First-principles data

| crystal | space group | theory | volume [Å³ per atom] | experiment |
|---|---|---|---|---|
| NiCu2Zn | P4/mmm | r2SCAN | 12 | volume 12.01 Å³/atom (diffraction) |